Q: What does GGA-PBE give for CoFeNiPt (Pmmm) (at 1.5 GPa)?
A: The longest Co–neighbour distance in the first coordination sphere is 2.609 angstrom and the volumetric strain is -0.726 %.

Q: What does DFT-LDA give for MnTe2Zn (C2/m) (remark: doubtful: it includes the strain energy of another functional's geometry)?
A: The E_form is -0.03 eV atom⁻¹.

Task: estimate the RPBE result for GaSbSrZr (Amm2).
Answer: near-Fermi-level density of states (DOS, window half-width ≈ 0.2 eV) 0.641 states/eV per atom and mean Fermi speed 3.459 10⁵ m/s

Q: What does r²SCAN give for MgO4Zn3 (Amm2) (-2.4% uniaxial strain along [010])?
A: The atomic volume is 11.8 Å3/atom.

Q: What does PET-OMat-S (machine-learned potential) give for Al2CoNi (R3m)?
A: The atomic volume is 12.8 Å3/atom.

Q: What does GGA-PBEsol give for Ge5Si2C (P3m1) (-1.5% uniaxial strain along [11-20]) (remark: doubtful)?
A: The near-Fermi-level density of states (DOS, window half-width ≈ 0.2 eV) is 0.073 states/eV per atom.

Task: estimate the r²SCAN result for TiW (Pm-3m) (+1% biaxial strain in the (001) plane).
Answer: near-Fermi-level density of states (DOS, window half-width ≈ 0.2 eV) 1.623 states/eV per atom, mean Fermi speed 4.534 10⁵ m/s, energy relative to the unstrained structure 1.573 meV atom⁻¹ and avg. in-plane stress (+ = tension) 1.503 GPa

Q: What does PET-OMat-S (machine-learned potential) give for AgBr6InRb2 (Fm-3m) (-2.4% biaxial strain in the (001) plane)?
A: The atomic volume is 33.5 Å3/atom.

Q: What does SevenNet-0 (machine-learned potential) give for Hf3O8Zr (I-42m)?
A: The atomic volume is 11.4 Å3/atom.

Task: estimate the PBEsol+SOC result for C2K2Pd (P-3m1) (remark: doubtful).
Answer: directional harmonic mean hole mass ⟨1/m_h*⟩⁻¹ 0.737 m0

Task: estimate the DFT-LDA result for gamma-molybdenum monocarbide.
Answer: atomic volume 10.1 Å3/atom

Task: estimate the r²SCAN+rVV10 result for Mo3Se8W (Pmm2) (-0.75% biaxial strain in the (010) plane).
Answer: directional harmonic mean hole mass ⟨1/m_h*⟩⁻¹ 0.894 m0

Task: estimate the GGA-PBEsol result for HfO8Ti2Zr (Pmm2) (+3.6% uniaxial strain along [001], other dimensions held) (remark: without LO-TO splitting).
Answer: highest phonon wavenumber at q = 0 (without LO–TO splitting) 660 cm^-1

Task: estimate the GGA-PBEsol result for A-type europia (P-3m1).
Answer: atomic volume 14.0 Å3/atom
When Eu2O3 (Ia-3) is measured, the volume is 16.05 Å³/atom (diffraction).

Task: estimate the Stillinger-Weber (force field) result for Cd4HgSSe4 (R3m) (at 6 GPa).
Answer: atomic volume 24.7 Å3/atom

Task: estimate the rSCAN result for NbWTi2O8 (Immm) (+4.5% uniaxial strain along [100]).
Answer: near-Fermi-level density of states (DOS, window half-width ≈ 0.4 eV) 0.597 states/eV per atom

Task: estimate the GGA-PBE result for Ag2Cs3KSb2 (Pm).
Answer: length of lattice vector a 6.930 angstrom, cell parameter along the b axis 6.798 angstrom, c lattice constant 7.431 angstrom, density 4.447 g/cc, average distance from each atom to its closest neighbor 3.290 angstrom and angle between the a and c axes of the conventional cell 106.9 °

Task: estimate the PBE+D3(BJ) result for CdCl2 (cadmium chloride) (R-3m) (+1% biaxial strain in the (0001) plane).
Answer: static ε_r 7.2

Q: What does GGA-PBE give for CdMg2O3 (Immm) (+1.5% biaxial strain in the (001) plane)?
A: The calculated E_g (direct) is 2.460 eV.

Task: estimate the PET-OMat-S (machine-learned potential) result for Ge5Si3 (P3m1).
Answer: atomic volume 22.4 Å3/atom

Q: What does DFT-LDA give for BaTiO3 (Amm2) (+1% uniaxial strain along [010])?
A: The calculated E_g (direct) is 2.936 eV.
Measurements on unstrained BaTiO3 (tetragonal, P4mm) find a smallest direct gap of 3.13 eV (single crystal, 298 K, from k^2 extrapolation, optical absorption edge).

Task: estimate the rev-vdW-DF2 result for GeN8Si5 (I-4).
Answer: atomic volume 10.1 Å3/atom

Q: What does r²SCAN give for thortveitite-type magnesium pyroarsenate (-1% uniaxial strain along [100])?
A: The m_e* is 0.42 m0.

Q: What does PET-OMat-S (machine-learned potential) give for CaN2ScTl (R3m) (remark: without LO-TO splitting)?
A: The highest phonon wavenumber at q = 0 (without LO–TO splitting) is 533 cm^-1.